Computed values

According to r2SCAN, VPd5Ag2 [I4/mmm] has a slope of ln(magnetic moment) vs. ln(volume) of 1.50 and a bulk modulus −V(∂P/∂V) of 156 GPa.

At the r2SCAN level, LaY2Co4Ga2 [C2/m] shows a slope of ln(magnetic moment) vs. ln(volume) of 1.35 and a bulk modulus −V(∂P/∂V) of 82.1 GPa.

At the r²SCAN+U level, Ba2Fe11Ge2O22 [P-3m1] shows a slope of ln(magnetic moment) vs. ln(volume) of 0.06 and a bulk modulus −V(∂P/∂V) of 139 GPa.

According to r2SCAN, WFe2Ni [P4/mmm] has a slope of ln(magnetic moment) vs. ln(volume) of 2.55 and a bulk modulus −V(∂P/∂V) of 229 GPa.

At the r2SCAN level, Mn3Pd12Sb [P4/mmm] shows a slope of ln(magnetic moment) vs. ln(volume) of 0.18 and a bulk modulus −V(∂P/∂V) of 163 GPa.

According to r2SCAN, HfNi12Ga3 [P4/mmm] has a slope of ln(magnetic moment) vs. ln(volume) of 1.03 and a bulk modulus −V(∂P/∂V) of 202 GPa.

At the r2SCAN level, Zr3Fe8Ir [R3m] shows a slope of ln(magnetic moment) vs. ln(volume) of 0.94 and a bulk modulus −V(∂P/∂V) of 158 GPa.

According to r2SCAN, TiFeRh4Zn2 [P4/mmm] has a slope of ln(magnetic moment) vs. ln(volume) of 0.58 and a bulk modulus −V(∂P/∂V) of 210 GPa.

According to r2SCAN, ZrMnRuRh [F-43m] has a slope of ln(magnetic moment) vs. ln(volume) of 0.37 and a bulk modulus −V(∂P/∂V) of 183 GPa.

At the r2SCAN level, EuCo2Si2 [I4/mmm] shows a slope of ln(magnetic moment) vs. ln(volume) of 0.08 and a bulk modulus −V(∂P/∂V) of 107 GPa.

According to r²SCAN+rVV10, Ba2La2Sb2O [I4/mmm] has a slope of ln(magnetic moment) vs. ln(volume) of -9.88 and a bulk modulus −V(∂P/∂V) of 47.6 GPa.

At the r2SCAN level, MoCrAs2 [Pmc21] shows a slope of ln(magnetic moment) vs. ln(volume) of 1.87 and a bulk modulus −V(∂P/∂V) of 109 GPa.

At the r2SCAN level, W2Mn3Co [R-3m] shows a slope of ln(magnetic moment) vs. ln(volume) of 2.45 and a bulk modulus −V(∂P/∂V) of 201 GPa.

According to r2SCAN, Ti6CoP2 [P-62m] has a slope of ln(magnetic moment) vs. ln(volume) of 8.48 and a bulk modulus −V(∂P/∂V) of 155 GPa.

According to r2SCAN, Y4RhGa [C2/c] has a slope of ln(magnetic moment) vs. ln(volume) of 3.52 and a bulk modulus −V(∂P/∂V) of 51.9 GPa.

At the r2SCAN level, Cu2Cr3HfS8 [Pmna] shows a slope of ln(magnetic moment) vs. ln(volume) of 0.59 and a bulk modulus −V(∂P/∂V) of 93.0 GPa.

According to r²SCAN+rVV10, Tb6FeBi2 [P-62m] (remark: 4f moments left out) has a slope of ln(magnetic moment) vs. ln(volume) of 0.78 and a bulk modulus −V(∂P/∂V) of 59.2 GPa.

At the r2SCAN level, Ag3F4 [P63/m] shows a slope of ln(magnetic moment) vs. ln(volume) of 0.10 and a bulk modulus −V(∂P/∂V) of 65.9 GPa.

At the r2SCAN level, Sr2CuOsO6 [I4/m] shows a slope of ln(magnetic moment) vs. ln(volume) of -0.05 and a bulk modulus −V(∂P/∂V) of 135 GPa.

At the r2SCAN level, ZrCo5P2 [Immm] shows a slope of ln(magnetic moment) vs. ln(volume) of 13.9 and a bulk modulus −V(∂P/∂V) of 213 GPa.

According to r2SCAN, L21 Co2NbGa has a slope of ln(magnetic moment) vs. ln(volume) of 1.22 and a bulk modulus −V(∂P/∂V) of 205 GPa.

At the r²SCAN+U level, Ag3CrF6 [R-3c] shows a slope of ln(magnetic moment) vs. ln(volume) of 0.01 and a bulk modulus −V(∂P/∂V) of 32.4 GPa.

At the r2SCAN level, Eu2P3O10 [Cm] shows a slope of ln(magnetic moment) vs. ln(volume) of 0.01 and a bulk modulus −V(∂P/∂V) of 81.1 GPa.

At the r2SCAN level, HfFe4Ni15 [P4/mmm] shows a slope of ln(magnetic moment) vs. ln(volume) of 0.51 and a bulk modulus −V(∂P/∂V) of 207 GPa.

According to r2SCAN, Ca3RuN3 [Cmcm] has a slope of ln(magnetic moment) vs. ln(volume) of 0.42 and a bulk modulus −V(∂P/∂V) of 94.4 GPa.

According to r2SCAN, YCo3Ni2 [P6/mmm] has a slope of ln(magnetic moment) vs. ln(volume) of 0.78 and a bulk modulus −V(∂P/∂V) of 137 GPa.

According to r2SCAN, EuMn2As2 [P-3m1] has a slope of ln(magnetic moment) vs. ln(volume) of 0.22 and a bulk modulus −V(∂P/∂V) of 56.5 GPa.

According to r2SCAN, Ti3TaCo4 [R-3m] has a slope of ln(magnetic moment) vs. ln(volume) of 1.74 and a bulk modulus −V(∂P/∂V) of 176 GPa.

According to r2SCAN, rocksalt MnN has a slope of ln(magnetic moment) vs. ln(volume) of 0.71 and a bulk modulus −V(∂P/∂V) of 201 GPa. As measured, MnN (I4/mmm) has a bulk modulus of 173 GPa (powder, X-ray diffraction in a diamond anvil cell).

At the r2SCAN level, Rh2CoGa [Fm-3m] shows a slope of ln(magnetic moment) vs. ln(volume) of 0.33 and a bulk modulus −V(∂P/∂V) of 220 GPa.

At the r2SCAN level, Co2Ni2Ga [R-3m] shows a slope of ln(magnetic moment) vs. ln(volume) of 0.64 and a bulk modulus −V(∂P/∂V) of 186 GPa.

According to r2SCAN, Ca2Ni3Rh [R-3m] has a slope of ln(magnetic moment) vs. ln(volume) of 10.3 and a bulk modulus −V(∂P/∂V) of 110 GPa.